DFT results

Experiment gives unstrained InS (Pnnm) a highest zone-centre phonon of 317.6 cm⁻¹ (single crystal, 300 K, Raman scattering). According to rVV10, InS [R-3m] (+3% shear, axes [11-20] and [0001]) (remark: without LO-TO splitting) has a highest optical phonon frequency at Γ of 277 1/cm.
According to LDA, ZrSnSSe3 [Cm] (remark: without LO-TO splitting) has a highest optical phonon frequency at Γ of 302 1/cm.
According to HSE06, Sr2IrCd [Cm] (+2.25% biaxial strain in (001), no Poisson relaxation) (remark: without LO-TO splitting) has a highest optical phonon frequency at Γ of 153 1/cm.
According to HISS, ScMnNiPt [F-43m] (on the lattice of ScMnRhPt) (remark: without LO-TO splitting) has a highest optical phonon frequency at Γ of 268 1/cm.
At the HSE06 level, Al4NP2Bi [P-4m2] (constrained to the Al4NP2Sb lattice) (remark: without LO-TO splitting) shows a highest optical phonon frequency at Γ of 501 1/cm.
At the PET-OMat-S (machine-learned potential) level, LiInP [P-3m1] (remark: without LO-TO splitting) shows a highest optical phonon frequency at Γ of 357 1/cm.
According to PET-OMat-S+D3(BJ) (machine-learned potential), GaCl2I [C2/m] (at 4.5 GPa) (remark: without LO-TO splitting) has a highest optical phonon frequency at Γ of 412 1/cm.
According to HSE06, SrMgAgZn [R3m] (remark: without LO-TO splitting) has a highest optical phonon frequency at Γ of 257 1/cm.
According to PBEsol, LaIn2BiTe4 [P2/m] (biaxially strained by +1.2% in the (001) plane) (remark: without LO-TO splitting) has a highest optical phonon frequency at Γ of 133 1/cm.
At the BEEF-vdW level, Ag2HgSnS3Se [Cm] (+2% uniaxial strain along [010], other dimensions held) (remark: without LO-TO splitting) shows a highest optical phonon frequency at Γ of 294 1/cm.
At the PET-OMat-S (machine-learned potential) level, RuNi2Ag [R-3m] (constrained to the CoNi2Ag lattice) (remark: without LO-TO splitting) shows a highest optical phonon frequency at Γ of 280 1/cm.
According to MACE-MPA-0 (machine-learned potential), SrNiRuGe2 [I-4m2] (+3% biaxial strain in the (001) plane) (remark: without LO-TO splitting) has a highest optical phonon frequency at Γ of 228 1/cm.
According to PBEsol, HfZrCN [P4/mmm] (remark: without LO-TO splitting) has a highest optical phonon frequency at Γ of 550 1/cm.
According to PBEsol, InGa6P7 [Imm2] (remark: without LO-TO splitting) has a highest optical phonon frequency at Γ of 381 1/cm.
At the MACE-MPA-0 (machine-learned potential) level, Ta3MoSi2C2 [P3m1] (remark: without LO-TO splitting) shows a highest optical phonon frequency at Γ of 504 1/cm.
At the PET-MAD-S 1.6 (machine-learned potential) level, Li2ScBiTe4 [P2/m] (remark: without LO-TO splitting) shows a highest optical phonon frequency at Γ of 230 1/cm.
At the HSE06 level, NiAu2In4 [R-3m] (remark: without LO-TO splitting) shows a highest optical phonon frequency at Γ of 219 1/cm.
According to r²SCAN, CaCd2ZnSe4 [R3m] (remark: without LO-TO splitting) has a highest optical phonon frequency at Γ of 257 1/cm.
According to PET-OMAD-S (machine-learned potential), SbInTe2 [R-3m] (remark: without LO-TO splitting) has a highest optical phonon frequency at Γ of 128 1/cm.
At the MACE-MPA-0 (machine-learned potential) level, Y2RuMg [P4/mmm] (remark: without LO-TO splitting) shows a highest optical phonon frequency at Γ of 189 1/cm.
At the r²SCAN level, RbNaTeCl6 [P312] (-2.4% uniaxial deformation along [1-100]) (remark: without LO-TO splitting) shows a highest optical phonon frequency at Γ of 278 1/cm.
At the r²SCAN level, Ga5PAs3Sb [R3m] (+0.75% uniaxial strain along [11-20]) (remark: without LO-TO splitting) shows a highest optical phonon frequency at Γ of 357 1/cm.
At the BEEF-vdW level, ZnN [F-43m] (remark: without LO-TO splitting) shows a highest optical phonon frequency at Γ of 387 1/cm.
At the HISS level, NiAs-type NbS [P6_3/mmc] (-1% uniaxial deformation along [1-100]) (remark: without LO-TO splitting) shows a highest optical phonon frequency at Γ of 401 1/cm.